DFT results

r2SCAN run on CaY2Ag2O5 [P21/m] finished: computed minimum direct band gap = 3.06 eV
HSE06 run on orthorhombic FeGaO3 [Pna21] finished: computed minimum direct band gap = 3.86 eV, mass per unit volume = 5.54 g/cm³, energy above the convex hull of competing phases = 9 meV/atom [measured: density 5330 kg/m³; FeGaO3 (rhombohedral, R3c): band gap 2.26 eV (film, nanostructure, UV-vis absorption)]
HSE06 run on monoclinic Be3(BO3)(CO3)(OH) [P21] finished: computed minimum direct band gap = 7.19 eV, mass per unit volume = 1.93 g/cm³, energy above the convex hull of competing phases = 27 meV/atom
HSE06 run on triclinic TaVO4F2 [P1] finished: computed minimum direct band gap = 4.22 eV
HSE06 run on trigonal NaRu3O8 [P-3m1] finished: computed minimum direct band gap = 0.91 eV
HSE06 run on monoclinic AgFe3S5 [P21] finished: computed minimum direct band gap = 1.76 eV
r2SCAN+rVV10 run on triclinic ZnSn2SiO5 [P1] finished: computed minimum direct band gap = 0.45 eV
HSE06 run on Ba5TeS4 [R-3m] finished: computed minimum direct band gap = 2.56 eV
r2SCAN+rVV10 run on ScSnSbS5 [P-1] finished: computed minimum direct band gap = 1.23 eV
HSE06 run on hexagonal LiAlB4C4 [P63mc] finished: computed minimum direct band gap = 1.92 eV
HSE06 run on cubic Y2Pd2O7 [Fd-3m] finished: computed minimum direct band gap = 2.97 eV, computed electronic band gap E_g with SOC included = 2.65 eV
r2SCAN run on rhombohedral AuIn2GaO5 [R3m] finished: computed minimum direct band gap = 1.33 eV